compound, space group, case, observed, theory, result
YScTe3, Fddd, temperature: 300, -, "PET-OMat, anharmonic (SCPH), on a structure that the potential relaxed and DFT didn't", "static frequency of the softest supercell mode at 300 K from SCPH with an MLIP 22 cm^-1; SCPH static frequency of the lowest cell-doubling phonon at 300 K with an MLIP 22 cm^-1; lattice anharmonicity σ from SCPH calculations at 300 K with a machine-learned force field 0.25; vibrational contribution to the free energy at 300 K by SCPH with a machine-learned force field (MLFF) -54.3 meV/atom; dynamical stabilization temperature (SCPH, machine-learned potential) 0.0 K"
Cd2Cl3, C2/m, -, -, derived from perturbation theory for the dielectric response (r²SCAN), difference between the in-plane principal refractive indices 0.032
cesium tin iodide (CsSnI3), Pmmm, -, -, r2SCAN, formation energy from the elements -1.01 eV/atom
CaMgTi2N4, R-3m, -, -, HSE06, calculated band gap Eg 1.04 eV
BaTc2As2, Amm2, -, -, r²SCAN+rVV10, volume 24.7 Å^3/atom
Cs3Mn2GeCl9, Amm2, -, -, r²SCAN+rVV10, mass density 3.66 g/cm^3; energy relative to the most stable decomposition products 14 meV/atom; cohesive energy 3.55 eV/atom
Sr4Ga3GeN2, Pm, -, -, "r²SCAN+rVV10, from the Fermi surface", mean plasma energy ħω_p 2.49 eV
BaAl2Ge2O8, R-3, -, -, r2SCAN, net magnetic moment μ 0.00 μB per atom
Na2CoTe2F, P-3m1, -, -, r²SCAN+rVV10, volume 19.8 Å^3/atom
4H-tin diselenide, -, -, "SnSe2 (CdI2 type, P-3m1): smallest direct gap = 1.62 eV (single crystal, 300 K, forbidden direct transitions, optical absorption edge); SnSe2 (trigonal, P-3m1): density = 6.01 g/cm³", HSE06+D3, calculated minimum direct energy gap 1.29 eV; mass density 6.21 g/cm^3; energy relative to the most stable decomposition products -63 meV/atom
LuSi3, Cmcm, -, -, r²SCAN+rVV10, volume 17.7 Å^3/atom
magnesium chlorite (Mg(ClO2)2), C2/c, -, -, r2SCAN, high-frequency dielectric constant ε∞ 2.78
HfZr2Au, P42/mmc, -, -, r2SCAN, volume 20.6 Å^3/atom
LaPt, Cmcm, -, -, r2SCAN, mass density 10.96 g/cm^3; energy relative to the most stable decomposition products -78 meV/atom; cohesive energy 6.08 eV/atom; density of states at the Fermi level 0.74 per eV per atom
NaBP2O7, P2/c, -, -, r²SCAN+rVV10, volume 13.5 Å^3/atom
lead tellurite (PbTeO3), R3m, -, "PbTeO3 (C2/c): volume = 17.46 Å³/atom (295 K, diffraction)", HSE06, volume 23.9 Å^3/atom
SrNi2Si2, I4/mmm, "wavelength: 800, thickness: 10", -, "PBE, from the optical spectrum", intraband plasma frequency 5.25 eV
BeSnF4, C2/c, -, -, r²SCAN+rVV10, mass density 4.22 g/cm^3; energy relative to the most stable decomposition products 101 meV/atom; cohesive energy 4.70 eV/atom
ZrSnSe4, Cmc21, -, -, r²SCAN+rVV10, mass density 5.48 g/cm^3; energy relative to the most stable decomposition products 49 meV/atom; cohesive energy 4.33 eV/atom
CrB-type niobium monoboride, -, -, -, "phonons alone in PBEsol, at 300 K", electron mean free path λ (300 K) 17.1 nm
1T-niobium diselenide, -, -, "NbSe2 (P63/mmc): plasma energy = 1.21 eV (along c, conductivity sum rule to 8)", "r²SCAN+rVV10, from the optical spectrum", intraband plasma frequency 4.15 eV
half-Heusler MgPdSb, -, -, -, r2SCAN, "r2SCAN electron-phonon resistivity at 300 K in the lowest-resistivity direction 10.36 micro-ohm cm; resistivity ratio of the least conductive to the most conductive direction at the r2SCAN level 1; Ziman resistivity ρe-ph at T = 77 K (r²SCAN) 1.82 micro-ohm cm; r2SCAN relative temperature coefficient of the electron-phonon resistivity, d(ln ρ)/dT, at 300 K 0.355 % per K; Drude relaxation time at 300 K (r2SCAN) 12.0 fs; ħω_p (r²SCAN) 6.28 eV"
KBeB2N3, Cmcm, -, -, HSE06, net magnetic moment μ 0.00 μB per atom
TiVC, R3m, -, -, r2SCAN, net magnetic moment μ 0.00 μB per atom
thallium orthosilicate (Tl4SiO4), I41/a, -, -, r2SCAN, volume 22.9 Å^3/atom
PbLa4I5, C2/m, -, -, r²SCAN+rVV10, net magnetic moment μ 0.00 μB per atom
Li2CuBe, F-43m, -, -, r2SCAN, mass density 3.09 g/cm^3; cohesive energy 2.60 eV/atom; density of states at the Fermi level 0.341 per eV per atom
MgGa2S4, I-4, -, -, r2SCAN, net magnetic moment μ 0.00 μB per atom
LiZnGa, P-6m2, -, -, r2SCAN, volume 15.6 Å^3/atom
Mg6HfAlB4, P-6m2, -, -, r2SCAN, net magnetic moment μ 0.00 μB per atom
MgZrN2, P-6m2, -, -, r²SCAN+rVV10, formation energy from the elements -1.54 eV/atom
LiSc2NiC4, Immm, -, -, r2SCAN, mass density 3.98 g/cm^3; energy relative to the most stable decomposition products 90 meV/atom; cohesive energy 5.89 eV/atom; density of states at the Fermi level 0.18 per eV per atom